First-principles data

Task: estimate the G0W0@r2SCAN result for chalcopyrite LiGaTe2 [I-42d] (on the r2SCAN+rVV10 structure).
Answer: calculated band gap 3.0 eV
Measurements on it find a band gap of 2.41 eV (chalcopyrite, single crystal, 298 K).

Q: What does HSE06+D3 give for LiLuF4 [I41/a]?
A: The calculated band gap is 10.1 eV.
As measured, it has a band gap of 11.0 eV (scheelite).

Task: estimate the r2SCAN0 result for γ-CuI [F-43m] (on the r2SCAN+rVV10 structure).
Answer: calculated band gap 3.7 eV
As measured, CuI (F-43m) has a band gap of 3.06 eV (sphalerite, 298 K).

Task: estimate the PBE0 result for rock-salt AgCl [Fm-3m].
Answer: calculated band gap 3.1 eV
In experiments on it, the band gap is 3.25 eV.